DFT results

With HSE12s, we obtain for WPt$_7$ in Fm$\bar{3}$m a density of states within about 0.2 eV of the Fermi energy of 1.010 states/eV per atom.

With HSE, we obtain for WCo$_4$Rh$_4$ in Cm a magnetic moment per atom of 1.0 μB/atom.

With MACE-MPA-0 (machine-learned potential), we obtain for NiPdSe$_2$ in Pnnm (remark: without LO-TO splitting) a highest Γ-point phonon frequency of 199 1/cm.

Calculations on SiBi$_4$Se$_7$ in P$\bar{3}$m1 (-4.5% (0001) biaxial strain) with vdW-DF-C09 yield a calculated minimum direct band gap of 0.664 eV.

With mBEEF, we obtain for Co7PdNi2 in P3m1 a density of states within about 0.2 eV of the Fermi energy of 0.698 states/eV per atom, a near-E$_F$ spin polarization of -59.95 % and a maximum local spin moment of 1.965 μ_B.

With PET-MAD-S 1.6 (machine-learned potential), we obtain for Sr2Ca2SbBiSe in I4mm a G$_H$ of 25.49 GPa, a Hill Young's modulus E$_H$ of 62.60 GPa, an elastic constant C$_{11}$ of 94.98 GPa, an elastic constant C$_{12}$ of 5.34 GPa, an elastic constant C$_{13}$ of 13.12 GPa and an elastic constant C$_{33}$ of 92.18 GPa.

With GGA-PBEsol, we obtain for Ta$_{12}$RhAuSb$_2$ in Pmm2 (+1.6% biaxial strain in (001), no Poisson relaxation) a density of states within about 0.4 eV of the Fermi energy of 0.850 states/eV per atom, an energy relative to the unstrained structure of 13.93 meV/atom and an average in-plane stress (tensile positive) of 7.603 GPa.

With HSE, we obtain for Ba2LaRuO6 in R-3 (+1.6% uniaxial strain along [1-100]) a V/N of 16 Å3/atom. When unstrained Ba2LaRuO6 (P-1) is measured, the volume is 15.59 Å³/atom (diffraction).

Calculations on TaAg$_3$ in Fm$\bar{3}$m with PET-OMAD-S (machine-learned potential) yield an elastic constant C$_{44}$ of 91.81 GPa and a ν$_H$ of 0.410.

With PET-OMAD-S (machine-learned potential), we obtain for Cu$_3$AgSn$_5$ in I$\bar{4}$m2 a G$_H$ of 20.82 GPa, a Hill Young's modulus E$_H$ of 57.03 GPa, an elastic constant C$_{11}$ of 99.90 GPa, an elastic constant C$_{12}$ of 64.61 GPa, an elastic constant C$_{13}$ of 53.79 GPa and an elastic constant C$_{33}$ of 111.8 GPa.

With MS1, we obtain for WRh$_2$Co in Cmcm a density of states within about 0.2 eV of the Fermi energy of 0.828 states/eV per atom.

With HSE, we obtain for Cu2SnS2Te in Imm2 a calculated minimum direct band gap of 1.026 eV.